First-principles data

crystal & space group & case & measured & method & remark & volume [A^3/atom] \\
\hline
ordered Ba0.5Sr0.5TiO3 & Pm & +2.25% [010] uniaxial strain & - & GGA-PBEsol & - & 12 \\
SiGe & R3m & - & - & GGA-PBEsol & - & 21 \\
ordered ZnS0.625Se0.375 & P3m1 & - & - & Stillinger-Weber (force field) & - & 21 \\
NbSiC2 & R3m & - & - & GGA-PBE & - & 13 \\
AlInNSb & P3m1 & - & - & PBE+D3(BJ) & - & 22 \\
CuIrWTi & P4mm & - & - & GGA-PBEsol & - & 14 \\
Al2Ga2NP3 & Fmm2 & - & - & GGA-PBE & - & 18 \\
PdRuMn6N2 & P4/mmm & biaxially strained by +0.75% in the (001) plane & - & SevenNet-0 (machine-learned potential) & - & 11 \\
AgCr3V4O12 & P1 & - & - & PBE+U & - & 10 \\
Ni4GeSi3 & R3 & -1.2% biaxial strain in the (0001) plane & - & GGA-PBEsol & - & 11 \\
Zr5CO4 & R-3m & at 6 GPa & - & GGA-PBEsol & - & 12 \\
Fe (elemental iron) & Fm-3m & - & Fe (Im-3m): volume = 11.64 Å³/atom (10 K, diffraction) & DFT-LDA & doubtful & 10 \\
CaSnTi2O6 & Pmm2 & - & - & GGA-PBE & - & 14 \\
wurtzite ZnS & P63mc & +1% biaxial strain in the (0001) plane & unstrained ZnS (P63mc): volume = 19.81 Å³/atom (diffraction) & GGA-PBE & - & 20 \\
ordered Hf0.25Ti0.75O2 & P2 & biaxially strained by +2.25% in the (001) plane & - & GGA-PBE & - & 11 \\
ordered LiTa0.5Nb0.5O3 & R-3 & biaxially strained by +3.6% in the (0001) plane & - & MACE-MPA-0 (machine-learned potential) & - & 12 \\
ordered Hf0.5Zr0.5MoSi & Pmc21 & - & - & PET-OMat-S (machine-learned potential) & - & 17 \\
La2CaSe4 & I-42d & - & - & PET-MAD-S 1.6 (machine-learned potential) & - & 27 \\
K2SeCl3I3 & R3m & at 2 GPa & - & PET-OMAD-S (machine-learned potential) & - & 30 \\
ordered SnSi2.5Ge2.5C & R3m & +1% [0001] uniaxial strain & - & PET-MAD-S 1.6 (machine-learned potential) & - & 20 \\
cubic PbTiO3 & Pm-3m & at 4 GPa & PbTiO3 (P4mm) at ambient pressure: volume = 12.62 Å³/atom (298 K, diffraction) & GGA-PBE & - & 12 \\
SnCuO2 & P4mm & - & - & PBE+D3(BJ) & - & 16 \\
h-scandium mononitride & - & - & ScN (Fm-3m): volume = 10.94 Å³/atom (diffraction) & DFT-LDA & - & 13 \\
zircon-type ZrSiO4 & - & biaxially strained by -1.5% in the (100) plane & unstrained ZrSiO4 (I41/amd): volume = 10.90 Å³/atom (diffraction) & GGA-PBE & - & 11 \\